First-principles data

Lu3O in P63/mcm, -0.8% biaxial strain in the (10-10) plane by HSE06 → calculated band gap 0.00 eV
RbCrTe2O8 in P-3 by PBEsol+DMFT → calculated band gap 2.21 eV
V3SeS in Cmcm by r2SCAN+D3(BJ) → calculated band gap 0.00 eV
UFe4Al8 in I4/mmm by HSE06 → calculated band gap 0.00 eV
YSc2In2N5 in I4/mmm by PBEsol → calculated band gap 0.43 eV
B2SbAs in Cm, +3% uniaxial strain along [100] by evGW0@r2SCAN → calculated band gap 1.13 eV
Ca3ZnO in Pm-3m, +1% biaxial strain in the (110) plane by HSE06 → calculated band gap 0.00 eV
Ta2PdS6 in C2/m, +1.5% biaxial strain in the (001) plane by HSE06+D3(BJ) → calculated band gap 0.43 eV; vs experiment: Ta2PdS6 (C2/m): band gap = 0.82 eV (nanostructure, 3 layers)
ScInSeTe2 in R-3m by LDA → calculated band gap 0.00 eV
CsInI3 in R-3, +1.5% biaxial strain in the (0001) plane, other dimensions held by HSE06 → calculated band gap 0.00 eV
Ti4Ru2NiAl9 in P4mm by HSE06 → calculated band gap 0.00 eV
Ag2Al in Cmcm by OFR2 → calculated band gap 0.00 eV
CrCo3Sb4 in P-3m1, spins parallel by HSE06 → calculated band gap 0.00 eV
C10H24P2O4 in C2/m, at 2 GPa by r2SCAN+D3(BJ) → calculated band gap 3.62 eV
LiAgPb2S3 in Cm, on the lattice of NaLiPb2S3 by HSE12s+SOC → calculated band gap 1.22 eV
Zn5In2S8 in I-4m2, -0.8% uniaxial strain along [110] by r2SCAN → calculated band gap 2.05 eV; vs experiment: unstrained Zn5In2S8 (hexagonal): band gap = 2.84 eV